Calculated properties

TaW2MoS8 [P-6m2], -1% biaxial strain in the (0001) plane
functional: PBE+D3(BJ)
density of states N(E) averaged over approximately EF ± 0.4 eV: 0.174 states/eV per atom
E(ε) − E(0): 3.566 meV atom⁻¹
average in-plane stress (tensile positive): -2.992 GPa

Mg3PdAu8 [P-4m2], on the lattice of Mg3PdCu8
functional: DFT (PBEsol)
average nearest-neighbor distance ⟨dNN⟩: 2.541 Å
avg. 1NN shell distance (Au site): 2.558 Å

Pb2ZrNbO6 [No. 225]
functional: DFT (PBEsol)
volume per atom: 14 A^3/atom

Ta2Si4C5 [No. 166], pressure: 1.5 GPa
functional: rVV10
a: 3.092 Å
unit-cell parameter c: 45.65 Å
volumetric mass density: 7.043 g/cm³
average nearest-neighbor distance ⟨dNN⟩: 1.966 Å
minimum first-shell distance around Si: 1.862 Å
first-shell Si bond distance (max.): 1.938 Å

Chevrel phase LuMo6S8, under biaxial strain of -1.2% in the (0001) plane
functional: DFT-LDA
perpendicular strain ε⊥ along the (0001) normal: 0.794 %

PbCaZr2O6 [P4/mmm]
functional: SevenNet-l3i5 (machine-learned potential)
frequency of the lowest Γ-point optical mode (negative values denote imaginary frequencies): -160.1 1/cm

CrIr3 [No. 221]
functional: r2SCAN meta-GGA
remark: without LO-TO splitting
highest-frequency Γ mode without LO–TO splitting: 193 1/cm

Ru3Ni [No. 187], under biaxial strain of +3% in the (0001) plane
functional: DFT (PBE)
computed energy band gap: 0.0 eV

SrYCo4C4 [F222], on the lattice of SrYIr4C4
functional: DFT (PBEsol)
computed energy band gap: 0.0 eV

zinc-blende GaSb
functional: PBE+D3
remark: without LO-TO splitting
highest-frequency Γ mode without LO–TO splitting: 221 1/cm
measured: highest zone-centre phonon 225.6 cm⁻¹ (zinc blende, Raman scattering)

Fe6Co6PtNi [P4mm], +1.5% uniaxial strain along [100]
functional: DFT (PBE)
density of states N(E) averaged over approximately EF ± 0.4 eV: 0.850 states/eV per atom
spin polarization P close to the Fermi level: -59.70 %
maximum site-projected spin moment: 2.811 Bohr magnetons
E(ε) − E(0): 0.906 meV atom⁻¹
σ (uniaxial, tension positive): 1.641 GPa

Fe [Fm-3m]
functional: WC
remark: doubtful
density of states N(E) averaged over approximately EF ± 0.2 eV: 1.652 states/eV per atom
mean Fermi speed: 3.682 10⁵ m/s
VRH shear modulus G: 188.7 GPa
Young's modulus (Voigt–Reuss–Hill average): 471.3 GPa
C11: 465.3 GPa
C12: 236.5 GPa
measured: Fe (Im-3m): shear modulus 81.6 GPa (293 K), Young's modulus 206 GPa (293 K)

Sn2NF4Br [No. 47]
functional: PET-MAD-S 1.6 (machine-learned potential)
VRH shear modulus G: 28.11 GPa
Young's modulus (Voigt–Reuss–Hill average): 74.71 GPa

cubic perovskite SrNbO3, under biaxial strain of +2.4% in the (001) plane, other dimensions fixed
functional: DFT (PBEsol)
remark: doubtful
E(ε) − E(0): 19.75 meV atom⁻¹

NbMo2N3 [No. 187]
functional: DFT (PBE)
remark: doubtful: it includes the strain energy of another functional's geometry
total-energy difference E − E(ordered P-3m1): 1.925 meV atom⁻¹

CaNi2GaSi [No. 107]
functional: PET-OMat-S (machine-learned potential)
K0: 87 GPa